With r2SCAN+D3, we obtain for rynersonite (calcium metatantalate) a low-frequency dielectric constant of 37.8. In experiments on CaTa2O6 (phase not stated), the static permittivity is 21.2 (ceramic, sintered at 1600 C).
Calculations on parascandolaite (potassium magnesium fluoride) with PBE0 yield a compression modulus of 73 GPa. When it is measured, the bulk modulus is 75.11 GPa (cubic perovskite, 293 K, adiabatic, from single-crystal elastic constants, ultrasonic pulse).
Calculations on KAsSe2 (space group Cc) (on the r2SCAN+rVV10 structure) with G₀W₀@PBE yield a theoretical minimum vertical gap between the valence and conduction bands of 2.73 eV.
With r2SCAN+D4, we obtain for SrNa₂GeS₄ (space group R3c, #161) a lattice constant a of 23.540 angstrom and a lattice parameter c of 6.921 angstrom. Experiment gives it a = 23.543, c = 6.946 Å (296 K, diffraction).
Calculations on sodium borohydride (NaBH₄) (space group P4₂/nmc, #137) with RPBE yield a compression modulus of 15 GPa. Experiment gives it a bulk modulus of 22.2 GPa (tetragonal).
With hybrid DFT (HSE06), we obtain for xenotime ytterbium phosphate a theoretical energy gap of 4.60 eV.
With optB86b-vdW, we obtain for β-tungsten oxide (W₁₀O₂₉) a μ_spin(W) of 0.00 Bohr magnetons.
Calculations on manganese metasilicate clinopyroxene with HSE06+D3 (remark: D3 may have made this false) yield a theoretical minimum vertical gap between the valence and conduction bands of 4.31 eV.
With r2SCAN+U, with HSE06's ε∞, we obtain for cobalt tantalate (CoTa₂O₆) (space group P4₂/mnm, #136) a low-frequency dielectric constant of 30.6. Experimentally, it has a static permittivity of 29 (ceramic, at microwave frequency).
With hybrid DFT (HSE06), we obtain for Ca2Fe2O5 (space group Pnma) a theoretical energy gap of 3.29 eV.
Calculations on 1:2 ordered perovskite barium magnesium tantalate with DFT-LDA yield a lattice constant a of 5.695 angstrom and a lattice parameter c of 7.000 angstrom. In the lab, Ba3MgTa2O9 (P-3m1) shows a = 5.773, c = 7.094 Å (hexagonal perovskite, B-site ordered, ceramic, powder XRD).
With SCAN, we obtain for scheelite-type strontium molybdate a lattice constant a of 5.391 angstrom and a lattice parameter c of 11.902 angstrom. In experiments on it, a = 5.36, c = 11.94 Å (scheelite).
Calculations on Bi7O5F11 (space group C2) with HSE06, corrected for spin-orbit coupling (remark: it relaxed far from the starting structure) yield a theoretical minimum vertical gap between the valence and conduction bands of 4.78 eV. Measurements on Bi7O5F11 (C2) find a band gap of 4.05 eV (UV-vis diffuse reflectance).
Calculations on C14 Laves phase Cr₂Ti with vdW-DF2 yield a V/N of 14.1 Å3/atom. Measurements on it find a volume of 14.05 Å³/atom (diffraction).
Calculations on rock-salt sodium iodide with DFT (r2SCAN) yield a second-order elastic constant C33 of 35.6 GPa, a second-order elastic constant C44 of 8.1 GPa and a second-order elastic constant C66 of 8.1 GPa. Experimentally, it has a C44 of 7.33 GPa (cubic, single crystal).
With AM05, we obtain for calcite-type manganese carbonate a second-order elastic constant C33 of 118 GPa, a second-order elastic constant C44 of 37.7 GPa and a second-order elastic constant C66 of 57.3 GPa. In the lab, it shows a C33 of 133 GPa (Brillouin scattering), a C44 of 44.5 GPa (Brillouin scattering) and a C66 of 66 GPa (Brillouin scattering).